Simulation summary

Crystal  Symmetry  experiment  Theory  Remark  Mean atomic volume [Å^3/atom]
Al₂B₄P₅N  Cm  -  PBE  -  13.0
Mg₂CdZn₂Te₅  Imm2  -  r²SCAN  -  31.9
CsRbPdCl₆  F4̄3m  -  PBEsol  -  27.6
Mg₄Si₃GeN₈  P1  -  PBE  -  11.2
NaAu2CdGe2  Imm2  -  PET-OMat-S (machine-learned potential)  -  21.2
TiSiO4  Pmc21  -  rev-vdW-DF2  -  17.5
HfZrS₄  P1̄  -  PET-OMat-S+D3(BJ) (machine-learned potential)  -  21.7
Hf₂Ti₄SiGeO₁₆  I222  -  PBEsol  -  11.5
cadmium chloride  P4̄m2  CdCl2 (R-3m): volume = 24.94 Å³/atom (diffraction)  PBEsol+D3(BJ)  -  25.9
L10 NiZn  P4/mmm  volume = 12.19 Å³/atom (diffraction)  PBE  -  12.1
Al₃PN₂  Cmc2₁  -  PBE  -  13.3
thorium tritelluride  P2₁/m  -  SevenNet-l3i5+D3(BJ) (machine-learned potential)  -  33.0
FeNiTlS₂  I4̄m2  -  SevenNet-0 (machine-learned potential)  not the ground state  18.9
TiVSi₄  F222  -  r²SCAN  -  13.2
Sn2GeSiO8  Imm2  -  LDA  -  10.0
cubic perovskite calcium titanate  -  CaTiO3 (Pnma): volume = 11.18 Å³/atom (diffraction)  PBEsol  -  11.3
YScTaNbO₈  P2  -  TPSS  -  12.4
HfSnS₄  C2/m  -  PBE+D3(BJ)  -  22.3
SrCaTi₂O₆  I4̄2m  -  PET-MAD-S 1.6 (machine-learned potential)  -  11.5
PdNi₄  C2/m  -  PET-OMat-S (machine-learned potential)  -  11.8
SnSi₂CGe₂  Cm  -  PBE  -  19.4
SnPbF₄  P4/mmm  -  PBEsol  -  16.6
wurtzite mercury telluride  P6₃mc  HgTe (F-43m): volume = 33.85 Å³/atom (diffraction)  MACE-MPA-0 (machine-learned potential)  -  37.1
Co2Ir7Ag2Cu  Pm  -  PBEsol  -  13.7
InGaAsSb  P3m1  -  LDA  -  27.6
iron  Fm3̄m  volume = 11.58 Å³/atom (diffraction)  EAM (force field)  -  12.2
Sr₂ScRuO₆  R3̄  -  SevenNet-l3i5 (machine-learned potential)  -  13.1
Cd₂PI  P3m1  -  PET-MAD-S 1.6 (machine-learned potential)  -  31.9
jadeite (NaAlSi2O6)  C2/c  volume = 10.04 Å³/atom (213 K, diffraction)  SevenNet-0 (machine-learned potential)  -  10.4
GeSc₂Te₄  I4̄m2  -  LDA  -  27.0
BaSr3Zr2Sn2O12  I4mm  -  rigid-ion Morse (force field)  -  14.1
wurtzite tin carbide  -  -  r²SCAN  -  16.0